HSE06@PBE predicts that GeSiO4 (#216) has a computed band gap of 6.2 eV.
DFT-PBE predicts that B1 TiC has a lattice constant a of 4.332 Å, a density of 4.891 g/cm³ and a mean distance to the nearest neighbour of 2.166 Å. Experiment gives it a = 4.31 Å (recommended value from several X-ray determinations) and a density of 4.93 g/cm³ (fcc).
rev-vdW-DF2 predicts that Ga2YBN4 (P3m1) has a hole mass (harmonic mean over directions) of 1.568 m_e.
DFT-PBEsol gives wurtzite GaN (P63mc) (remark: without LO-TO splitting) a top optical phonon of 678 cm-1. Measurements on GaN (P63mc) find a highest zone-centre phonon of 692 cm⁻¹ (300 K, inelastic x-ray scattering).
PBE+U predicts that Sr2CuFeF9 (strontium copper iron fluoride) (#4) has an energy of formation of -3.2 eV/atom.
SCAN gives GeBiSb3Se7 (#156) (remark: doubtful: it includes the strain energy of another functional's geometry) an energy of formation of -0.2 eV/atom.
DFT-r2SCAN predicts that TiO2 (titanium oxide) (#137) has a lattice constant a of 3.367 Å, a lattice constant c of 5.205 Å, a density of 4.494 g/cm³ and a mean distance to the nearest neighbour of 1.884 Å. Experiment gives TiO2 (rutile, P42/mnm) a density of 4.17 g/cm³.
DFT-r2SCAN gives PbMg3S4 (R3m) (at 2 GPa) (remark: doubtful) a hole mass (harmonic mean over directions) of 2.161 m_e.
DFT-PBEsol predicts that Mo2N (R-3m) (+1.5% uniaxial strain along [0001], other dimensions held) has a density of states within about 0.2 eV of the Fermi level of 0.565 states/eV per atom, a mean Fermi velocity of 4.055 10⁵ m/s, an energy relative to the unstrained cell of 3.824 meV/atom and a uniaxial stress, positive in tension of 7.653 GPa.
SevenNet-0 (machine-learned potential) predicts that SnSi5C3Ge3 (P3m1) (remark: doubtful: it relaxed to a cell whose proportions differ from the given one's by over 8%) has a bulk modulus of 104 GPa.
DFT-PBE gives Y2TaNbO8 (yttrium tantalum niobium oxide) (#5) (+2.4% equibiaxial strain in (010), other strain components zero) (remark: doubtful) a hole mass (harmonic mean over directions) of 1.778 m_e.
DFT-PBEsol gives OsSnS (Pmn21) a volume of 18 Å³/atom.
DFT-r2SCAN predicts that Cd4SSeTe2 (P3m1) has a computed smallest direct gap of 0.472 eV.
rigid-ion Morse (force field) predicts that Ti3SiO8 (#10) (-3.6% biaxial strain parallel to (001)) has a volume of 10 Å³/atom.
GFN1-xTB (tight binding) gives SiGe (#194) a density of states within about 0.2 eV of the Fermi level of 0.487 states/eV per atom, a mean Fermi velocity of 6.343 10⁵ m/s and an energy relative to the Cc structure of 381.7 meV/atom.
DFT-PBEsol gives GeSi5N8 (R-3m) (remark: without LO-TO splitting) a top optical phonon of 928 cm-1.